Simulation summary

optB88-vdW predicts that FeCr2O4 in Fd-3m, no. 227 has a V/N of 10 Å³/atom. Experiment gives it a volume of 10.50 Å³/atom (diffraction).